First-principles data

Q: What does HSE give for tetragonal copper gallium iodide CuGaI4 (space group No. 82)?
A: The computed bandgap energy is 2.97 eV.

Q: What does HSE give for tetragonal beryllium fluoride (space group No. 119)?
A: The computed bandgap energy is 10.11 eV.

Q: What does r2SCAN+rVV10 give for rhombohedral DyBS3 (space group No. 148) (remark: 4f levels left out)?
A: The computed bandgap energy is 2.15 eV.

Task: estimate the QSGW result for rhombohedral potassium copper carbide K3CuC4 (space group No. 166).
Answer: computed bandgap energy 6.16 eV

Q: What does HSE give for trigonal GeSbI2 (space group No. 164)?
A: The computed bandgap energy is 1.32 eV.

Q: What does GW (G0W0@r2SCAN) give for Cs2ScBr5 (space group P4/mmm)?
A: The computed bandgap energy is 5.62 eV.

Q: What does HSE give for double perovskite strontium yttrium tantalate?
A: The computed bandgap energy is 5.50 eV.
When it is measured, the optical gap is 4.7 eV (at room temperature, from the onset of optical absorption).

Task: estimate the r2SCAN+U result for beta-NiUO4.
Answer: computed bandgap energy 1.81 eV

Q: What does r2SCAN+rVV10 give for ZnInGaS4 (space group P63mc)?
A: The computed bandgap energy is 0.17 eV.

Q: What does r²SCAN give for monoclinic rubidium potassium cadmium oxide Rb5K5Cd3O8 (space group No. 8)?
A: The computed bandgap energy is 1.62 eV.

Task: estimate the r²SCAN result for hexagonal Hf3Ti2Os3 intermetallic (space group No. 193).
Answer: computed bandgap energy 0.00 eV

Task: estimate the r²SCAN result for orthorhombic gadolinium rhodium oxide GdRhO3 (space group No. 63).
Answer: computed bandgap energy 1.25 eV